How well do first-principles methods describe C34H44 (P-1)?

Volume
- calculated, HSE06+D3: 8.239 Å³/atom
- calculated, r2SCAN+rVV10: 8.07 Å³/atom
- measured: 8.63 Å³/atom (223 K, diffraction)